DFT results

As measured, Pt5Al3 (Pbam) has a formation enthalpy of -704 kJ/mol (quoted from the de Boer and Pretorius compilations). According to r²SCAN, Pt5Al3 (Pbam) has a formation energy from the elements of -0.96 eV/atom. According to r²SCAN+rVV10, monoclinic K$_{2}$HfI$_{6}$ (C2/m) has a formation energy from the elements of -1.34 eV/atom.